1. rhombohedral Ge1 Sb2 Se2 Te2 in R3m, #160, isolated sheet, 1L nanosheet: LDA (remark: doubtful) CBM depth below vacuum 4.3 eV
2. indium monosulfide, isolated sheet: r2SCAN CBM depth below vacuum 4.5 eV
3. Bi1 S3 Sb1, isolated sheet: PBE+D3 CBM depth below vacuum 5.1 eV
4. Mo1 Se3 Te1 W1, isolated sheet: HSE06@PBE CBM depth below vacuum 3.2 eV
5. orthorhombic Br1 Cs1 I5 Rb1 Si1 in Imm2, #44, (010) facet, 15.9 Å thick film: PBEsol CBM depth below vacuum 5.3 eV
6. orthorhombic titanium dioxide in Pnma, #62, (001) facet, 4.5 Å thick film: LDA CBM depth below vacuum 4.6 eV [measured: TiO2 (phase not stated): electron affinity = 3.9 eV]
7. orthorhombic Ge2 O8 Si1 Zr1 in Cmmm, #65, (010) facet, 9.6 Å thick film: PBEsol CBM depth below vacuum 5.2 eV
8. rhombohedral germanium selenide in R3m, #160, isolated sheet, 1L nanosheet: rev-vdW-DF2 (remark: doubtful) CBM depth below vacuum 4.0 eV [measured: GeSe (Pnma): electron affinity = 4.27 eV (ionisation energy less the band gap)]
9. zinc blende ZnS in F$\bar{4}$3m, #216, (110) facet, 3.9 Å thick film: LDA CBM depth below vacuum 3.6 eV [measured: electron affinity = 3.8 eV ((110) face, photoemission ionisation energy minus band gap)]
10. ThOS in P4/nmm, (100) surface, 9.8 Å film: HSE06 CBM depth below vacuum 2.5 eV
11. rhombohedral Ga1 In4 P5 in R3m, #160, (11$\bar{2}$0) facet, 8.3 Å thick film: r2SCAN CBM depth below vacuum 3.9 eV
12. monoclinic Hg1 Mg3 O6 Zn2 in C2, #5, (100) facet, 9.8 Å thick film: PBE CBM depth below vacuum 4.6 eV
13. Ga6 S1 Se3 Te2, isolated sheet: PBEsol+D3 (remark: doubtful) CBM depth below vacuum 3.9 eV
14. 2H-WSSe in P6$_{3}$mc, #186, isolated sheet, layer count 2: LDA (remark: doubtful) CBM depth below vacuum 3.6 eV
15. 3R-tungsten disulfide in R3m, #160, isolated sheet, 1L nanosheet: PBE0@PBE CBM depth below vacuum 3.2 eV
16. orthorhombic Re1 S3 Te1 V1 in Pmn2$_{1}$, #31, isolated sheet, 1L nanosheet: PBE+rVV10L (remark: doubtful) CBM depth below vacuum 3.8 eV